formula  space group  case  method  remark  result  experimental value
Na2ZnSiSe4  I-42m, tetragonal  -  r2SCAN+rVV10  -  total magnetic moment per atom 0.00 Bohr magnetons per atom  -
BaTh3P4  Pm-3m, cubic  wavelength: 633, thickness: 10  GGA-PBEsol  -  lowest plasma energy Ep over electric-field directions 3.92 eV; 633 nm reflectivity 31 %; plasmonic FOM (−Re ε/Im ε) at 633 nm 0.00; lightness L* 64; CIE a* -1; yellowness (b*) -2  -
Al(N3)Cl2  C2/m, monoclinic  -  r2SCAN+rVV10  -  V/N 17.6 Å³/atom  -
HgVO3  P-1  -  r2SCAN+rVV10  or more  mh* along the heaviest direction 50 mₑ  -
NaZnAs  Pca21, orthorhombic  -  HSE  -  theoretical lowest direct bandgap 1.33 eV  -
Mn2Fe2BeB4  Immm, orthorhombic  -  r²SCAN  -  total magnetic moment per atom 0.00 Bohr magnetons per atom  -
LiInSi2O6 clinopyroxene  -  -  r2SCAN, averaged at 300 K  -  avg. mh* 5.02 mₑ  -
Sc2UO6  P-31m, trigonal  -  DD-r2SCANH with spin-orbit coupling  -  theoretical E_gap 3.44 eV  -
AgAuS  Fddd, orthorhombic  -  r2SCAN, of the electrons alone, at long wavelengths  -  refractive index (RI) 3.004; birefringence 0.141  -
Au2Cd  Immm  wavelength: 633, thickness: 10  GGA-PBEsol  -  yellowness (b*) 12; chroma C* 12; integrated solar absorptance A_sol of an optically flat surface 19 %; visible light transmittance of a film 10 nm thick 43 %; bandwidth of hyperbolic dispersion 0.00 eV; reflectance contrast between polarisations at 633 nm 3 points  -
Tl2TeBr6  P4/mnc, tetragonal  -  r2SCAN+rVV10  -  V/N 32.4 Å³/atom  volume 33.10 Å³/atom (diffraction)
MgPdCl5  P-1, triclinic  -  HSE  -  theoretical lowest direct bandgap 0.75 eV  -
MnAgAs  P4/nmm, tetragonal  -  r2SCAN+rVV10  -  electron band mass 0.13 mₑ  -
Ge2As2Se5  P-3m1, trigonal  gap: HSE06, wavelength: 589, thickness: 500  r2SCAN with spin-orbit coupling, by independent particles and with the shift to HSE06's gap, where absorption reaches 1 per μm  -  absorption onset (α = 1 μm⁻¹) with SOC 0.67 eV  -
α-SnS  Pnma, orthorhombic  -  r²SCAN  -  theoretical Kane energy at the minimum direct band gap 2.69 eV; theoretical absorption onset offset E_onset − Eg 0.29 eV  -
CaHg2Ge2  I4/mmm  -  r²SCAN  -  total magnetic moment per atom 0.00 Bohr magnetons per atom  -
AgBiTeI2  P3m1, trigonal  -  vdW-DF3-opt2  -  V/N 36.8 Å³/atom  -
SrGeS2  P21/c, monoclinic  -  r2SCAN+rVV10  -  total magnetic moment per atom 0.00 Bohr magnetons per atom  -
ThB2C  Pmma, orthorhombic  -  GGA-PBEsol  -  total magnetic moment per atom 0.00 Bohr magnetons per atom  -
NbAsS  Immm, orthorhombic  -  r²SCAN  the magnetic order is undecided  total magnetic moment per atom 0.12 Bohr magnetons per atom  -
MnRuAs  Pnma, orthorhombic  -  r²SCAN  -  ΔHf -0.36 eV per atom  -
LaPtSi3  I4mm  -  r²SCAN  -  total magnetic moment per atom 0.00 Bohr magnetons per atom  -
TaGe2  I4/mmm, tetragonal  -  r2SCAN+rVV10  -  ΔHf -0.19 eV per atom  -
CsLuF4  Cmcm, orthorhombic  -  r²SCAN  -  mass density 5.11 g/cc; ΔE vs. competing phases 13 meV atom⁻¹; E_coh 5.34 eV per atom  -